Computed values

PET-OMat-S (machine-learned potential) run on C40 chromium disilicide, Mg_Si defect, 1-in-18 replacement finished: substitution energy = 1.10 eV
optB86b-vdW run on YTi₂Rh₂(100) surface (I4/mmm, no. 139), 8.4 Å thin film (remark: doubtful: it includes the strain energy of another functional's geometry) finished: surface formation energy = 1.93 J/m²
optB88-vdW run on YLuSc2O6 (R3) finished: calculated largest eigenvalue gap in the neighborhood of the Fermi level = 4.540 eV, calculated electronic gap between occupied and empty levels = 4.540 eV
BEEF-vdW run on wurtz-stannite Cu₂FeSiS₄, B_Si defect, 1-in-4 replacement (remark: doubtful: it includes the strain energy of another functional's geometry) finished: substitution energy = 0.92 eV
DFT-HSE06 run on CoNi₄(100) surface (I4/m, no. 87), 8.2 Å thin film finished: DOS near EF (about ±0.2 eV) = 0.218 states/eV per atom, electron spin polarization in an energy window around EF = 11.99 %, highest spin magnetic moment among all atomic sites = 2.285 μB
DFT-HSE06 run on Ta₃Al₂C (P4₁32, no. 213), Si_Al defect, 1-in-8 replacement (remark: doubtful: it includes the strain energy of another functional's geometry) finished: substitution energy = 0.47 eV
GW (G0W0@r²SCAN) run on ordered Mg₀.₂₅Cd₀.₂₅Zn₀.₅Te (I-4, no. 82) finished: calculated largest eigenvalue gap in the neighborhood of the Fermi level = 2.481 eV, calculated electronic gap between occupied and empty levels = 2.481 eV
DFT-PBEsol run on Co3Ni2Si5 (P4/mmm) finished: frequency of the lowest Γ-point optical mode (negative values denote imaginary frequencies) = 68.67 1/cm
MS0 run on LaRh₂B₂N(100) surface (I4/mmm, no. 139), 3.9 Å thin film finished: CBM depth below vacuum = 3.83 eV
DFT-r2SCAN run on In3AlP2SbAs (Cm) finished: direction-averaged hole mass mh (harmonic mean) = 0.167 mₑ, highest Gamma-point phonon wavenumber of the calculated cell = 372.0 1/cm, enthalpy of mixing ΔH_mix from the Cmm2 end members In₃AlP₂As₂ and In₃AlP₂Sb₂ = 9.958 meV per atom
r²SCAN+D3(BJ) run on BiTe₂ (C2/m, no. 12) finished: unit cell dimension a = 18.34 Å, lattice parameter b = 4.425 Å, cell length c = 13.22 Å, crystal density = 7.314 g/cc, average nearest-neighbor distance ⟨dNN⟩ = 2.866 Å, lattice parameter β (conventional cell) = 128.2 °
optPBE-vdW run on BaGdAuSe3 (Cmcm), neutral Au vacancy, 36-atom cell, from the pure elements (remark: doubtful: it includes the strain energy of another functional's geometry) finished: formation energy E_f = 0.22 eV
HLE17 run on orthorhombic Ba2SiO4 (Pnma), Rb substituting for Ba (7-fold site), 1 in 8 finished: net spin magnetisation per cell = 1.004 μB, highest spin magnetic moment among all atomic sites = 0.254 μB
rVV10 run on Sb₆STe₈ (Cm, no. 8), neutral V_Te defect (site 1 of 5), pure-element reservoirs, 30-atom supercell finished: formation energy E_f = 1.40 eV
DFT (LDA) run on CsGeBiBr₆ (P312, no. 149), S_Br defect, 1-in-18 replacement finished: net spin magnetisation per cell = 1 μB, highest spin magnetic moment among all atomic sites = 0.295 μB
DFT-PBEsol run on AuSn4, (001) film, about 10 Å thick, with In for the outermost Sn finished: average nearest-neighbor distance ⟨dNN⟩ = 2.745 Å, thickness d from the bottommost to the topmost atom = 8.305 Å, substituent–host NN distance in the slab = 2.707 Å
DFT-r2SCAN run on Pb4SeTe3 (Pm), neutral Se-on-Te antisite (site 2 of 3), 32-atom cell, from the pure elements finished: formation energy E_f = -0.27 eV
DFT-r2SCAN run on EuPtGe(001) surface (P2₁3, no. 198), 6.5 Å thin film finished: DOS near EF (about ±0.2 eV) = 1.496 states/eV per atom, electron spin polarization in an energy window around EF = 68.65 %, highest spin magnetic moment among all atomic sites = 6.903 μB
DFT-PBEsol run on TiNb₂Mo (Fm-3m, no. 225), W_Nb defect, 1-in-32 replacement finished: substitution energy = -0.06 eV
HSE12 run on Zr₃Nb₂N₅(100) surface (C2/m, no. 12), 13.8 Å thin film (remark: doubtful: it includes the strain energy of another functional's geometry) finished: surface formation energy = 2.58 J/m²
SevenNet-0 (machine-learned potential) run on Zr3In2Al (P4/mmm) finished: formation energy from the elements = -0.40 eV atom⁻¹
DFT-r2SCAN run on Ti₅MoCo₄ (P4/mmm, no. 123), neutral V_Ti defect (site 1 of 3), supercell size: 40 atoms finished: mean radial displacement of the defect's first coordination shell (positive outward) = 0.003 Å, largest atomic shift in the host crystal = 0.262 Å
r²SCAN+D3(BJ)-ATM run on LaSc3I4Br4 (Cm) finished: mean atomic volume = 32.3 Å³/atom
DFT-PBEsol run on ordered In₀.₅Al₀.₅Sb(11-20) surface (R3m, no. 160), 11.2 Å thin film finished: E_vac − E_VBM = 4.73 eV
DFT-r2SCAN run on Hf3AuN (R-3m), C substituting for N, 1 in 7 (remark: doubtful) finished: substitution energy = 1.53 eV
DFT-HSE06 run on ordered Ba₀.₅Sr₁.₅Zn (P4mm, no. 99), Zr_Sr defect (13-fold site), 1-in-12 replacement finished: substitution energy = 1.38 eV
SevenNet-0 (machine-learned potential) run on Ir₆Zn₃Al₂Ga (Cmmm, no. 65) finished: formation energy from the elements = -0.48 eV atom⁻¹
DFT (LDA) run on CaP₄ (P2₁/c, no. 14), neutral V_P defect (4-fold site), supercell size: 30 atoms finished: net spin magnetisation per cell = 0.954 μB, highest spin magnetic moment among all atomic sites = 0.418 μB
DFT (LDA) run on CoAg₂Cu (Cm, no. 8) finished: DOS near EF (about ±0.4 eV) = 0.791 states/eV per atom, electron spin polarization in an energy window around EF = -62.42 %, highest spin magnetic moment among all atomic sites = 1.642 μB
EAM (force field) run on Pt₃AgCu₈ (C2/m, no. 12) (remark: without LO-TO splitting) finished: ω_max(Γ) = 266 1/cm
DFT-HSE06 run on barium molybdate(VI) (P2₁/m, no. 11), (001) surface, 14.9 Å thin film finished: calculated bandgap energy = 5.68 eV; vs experiment: BaMoO4 (I41/a): optical gap = 4.43 eV (at an unstated temperature, by optical absorption, on a single crystal)
OFR2 run on rock-salt aluminium nitride finished: calculated largest eigenvalue gap in the neighborhood of the Fermi level = 4.787 eV, calculated electronic gap between occupied and empty levels = 4.787 eV; vs experiment: AlN (wurtzite, P63mc): band gap = 6.28 eV (300 K)